DFT-PBE run on orthorhombic Pd-Ga compound Pd2Ga [Pnma, No. 62] finished: volume = 15.0 Å³/atom; vs experimental value: volume = 14.43 Å³/atom (295 K, diffraction)
DFT-HSE06 run on orthorhombic K2NbClF6 [Fmm2, No. 42] finished: theoretical least direct gap = 5.00 eV
DFT-r2SCAN run on trigonal B5PSe2S2 [P3m1, No. 156] finished: energy of formation = -0.33 eV/atom
DFT-r2SCAN run on tetragonal manganese platinum oxide Mn2PtO6 [P4_2/mnm, No. 136] finished: net moment = 0.00 μB/atom
DFT-PBE run on tetragonal praseodymium iron boride PrFe4B4 [P4_2/n, No. 86] finished: energy of formation = -0.42 eV/atom
DFT-r2SCAN run on monoclinic lithium magnesium rhodium chloride LiMgRhCl6 [P2/m, No. 10] finished: theoretical least direct gap = 2.11 eV
r2SCAN+U run on ScNbO4 [Pnc2] finished: theoretical least direct gap = 3.82 eV; vs experimental value: ScNbO4 (monoclinic wolframite-type, P2/c): band gap = 4.8 eV (powder, UV-vis diffuse reflectance)
a Pourbaix diagram run on monoclinic Pt3Te2Se4 [C2/m, No. 12] finished: share of its atoms other than O and H that dissolve or leave as gas at pH 1 and 0.8 V = 67 %, volume of the solids with oxygen that it turns into at pH 1 and 0.8 V, over its own = 0.0, driving force to decompose in water at pH 1 and 0.8 V = 0.34 eV per atom
r2SCAN+rVV10 run on CsRbO [P-62m] finished: density = 5.17 g/cm³, energy above competing phases = 32 meV/atom, cohesive energy = 2.61 eV/atom
DFT-r2SCAN run on monoclinic chromium vanadium oxide Cr2VO5 [Cc, No. 9] finished: net moment = 0.88 μB/atom
DFT-PBE run on tetragonal lanthanum cobalt germanide LaCoGe [I4_1md, No. 109] finished: energy of formation = -0.55 eV/atom
DFT-PBE run on NaTbS2 [R-3m], gap: HSE06, wavelength: 589, thickness: 500 (remark: 4f levels left out) finished: theoretical Kane energy of the transition across the least direct gap = 2.21 eV